Computed values

[rSCAN] cubic perovskite barium ruthenate [#221]: DOS within ~0.2 eV of EF = 0.247 states/eV per atom, spin polarisation near the Fermi level = -49.42 %, maximum site-projected spin moment = 1.624 μ_B
[rSCAN] cubic AuSn2 [#225], on the lattice of AuGa2: DOS within ~0.2 eV of EF = 0.417 states/eV per atom
[r²SCAN] simple cubic Bi [Pm-3m]: DOS within ~0.2 eV of EF = 0.516 states/eV per atom, average vF = 17.75 10⁵ m/s
[PET-MAD-S 1.6 (machine-learned potential)] rhombohedral magnesium oxide (MgO) [#166], +0.5% biaxial strain in the (0001) plane: average volume per atom = 9.4 Å3/atom; vs expt.: unstrained MgO (Fm-3m): volume 9.35 Å³/atom (300 K, diffraction)
[LDA] monoclinic ScCu2InO4 [#12], -3% biaxial strain in the (001) plane: calculated Eg (direct) = 1.570 eV
[LDA+SOC] simple cubic antimony, at 3 GPa (remark: doubtful): DOS within ~0.2 eV of EF = 0.459 states/eV per atom
[r²SCAN] triclinic Ga6P3As2Sb [#1]: average electron effective mass = 0.08 m₀
[r²SCAN] HgZnS2 [P63mc], +0.75% uniaxial strain along [1-100]: a = 3.993 Å, c-axis lattice parameter = 26.45 Å, density = 6.034 g/cm3, mean nearest-neighbour distance = 2.389 Å, shortest S nearest-neighbour distance = 2.313 Å, longest S–neighbour distance in the first coordination sphere = 2.542 Å
[PET-OMat-S (machine-learned potential)] tetragonal SnTa2CGe2 [#119]: elastic tensor component C11 = 88.03 GPa, elastic tensor component C12 = 106.1 GPa, elastic tensor component C13 = 92.54 GPa, elastic tensor component C33 = 108.5 GPa, elastic tensor component C44 = 27.23 GPa
[PBE+D3(BJ)] trigonal MgCd5Se6 [#156]: average volume per atom = 28.1 Å3/atom
[GGA-PBEsol] hexagonal AgAl [#187], +2.4% biaxial strain in the (0001) plane, other dimensions held: calculated energy gap = 0.00 eV
[GGA-PBE] hexagonal Hf2Ti2AlN3 [#194], +1% biaxial strain in the (0001) plane: DOS within ~0.4 eV of EF = 0.308 states/eV per atom, strain energy = 2.877 meV atom⁻¹, mean in-plane stress (negative in compression) = 3.583 GPa
[HSE06@PBE] trigonal Mo2SeTe3 [#156], +1% uniaxial strain along [0001]: calculated energy gap = 1.06 eV
[optB88-vdW] tetragonal tantalum pentoxide (Ta2O5) [#139], at 5 GPa: average volume per atom = 18.1 Å3/atom; vs expt.: Ta2O5 (Pmmm) at ambient pressure: volume 12.73 Å³/atom (diffraction)
[MACE-MPA-0 (machine-learned potential)] monoclinic TiRuO4 [#14], at 2.5 GPa: average volume per atom = 9.9 Å3/atom
[GGA-PBEsol] orthorhombic TaNbB2 [#38], +3% uniaxial strain along [100]: DOS within ~0.2 eV of EF = 0.213 states/eV per atom, strain energy = 14.19 meV atom⁻¹, uniaxial stress (tension positive) = 13.74 GPa
[GGA-PBEsol] tetragonal Ba2ZrPbO6 [#123], on the lattice of Ba2TiPbO6: calculated Eg (direct) = 1.428 eV
[GGA-PBE] PbGe [F-43m]: average volume per atom = 33.7 Å3/atom
[SevenNet-l3i5 (machine-learned potential)] cubic Y2Zn3Sb4 [#215], at 1 GPa: average volume per atom = 32.3 Å3/atom
[SevenNet-0+D3(BJ) (machine-learned potential)] monoclinic CsLiMn3O6 [#5]: softest optical mode frequency at q = 0 (negative if unstable) = -123.5 cm-1
[r²SCAN] tetragonal GaAl7As8 [#115], +1% biaxial strain in the (001) plane: calculated energy gap = 1.69 eV
[PBE+D3(BJ)] monoclinic antimony trisulfide (Sb2S3) [#12], -3% uniaxial strain along [100] (remark: doubtful): hole eff. mass (directional harmonic avg.) = 0.367 m₀
[GGA-PBE] tetragonal TaO2H [#123] (remark: doubtful): hole eff. mass (directional harmonic avg.) = 1.831 m₀
[GGA-PBEsol] perovskite barium stannate: average volume per atom = 14.1 Å3/atom; vs expt.: volume 13.87 Å³/atom (diffraction)
[SevenNet-l3i5 (machine-learned potential)] AuCuCd2Pb2 [F222]: average volume per atom = 23.5 Å3/atom
[GGA-PBEsol] monoclinic cobalt aluminide (CoAl) [#8]: total magnetic moment per atom = 0.16 μB/atom
[LDA] Al6Te3SeS2, sheet (remark: doubtful): VBM depth below vacuum = 5.68 eV
[PET-OMat-S (machine-learned potential)] NbAs [I41md], -2% biaxial strain in the (110) plane: strain energy = 17.65 meV atom⁻¹, mean in-plane stress (negative in compression) = -8.196 GPa
[GGA-PBE] cubic MnCoAlSi [#216], +1.5% uniaxial strain along [111] (remark: doubtful): DOS within ~0.2 eV of EF = 0.744 states/eV per atom
[LDA] cubic PtFe [#221] (remark: not the ground state): total magnetic moment per atom = 1.66 μB/atom; vs expt.: PtFe (P4/mmm): saturation moment per atom 1.7 μB (magnetization)
[revPBE] rhombohedral CsNaF2 [#166], +1.5% biaxial strain in the (0001) plane: strain energy = 1.228 meV atom⁻¹, mean in-plane stress (negative in compression) = 0.626 GPa
[GGA-PBEsol] ScBiSe2Te, sheet: calculated energy gap = 0.73 eV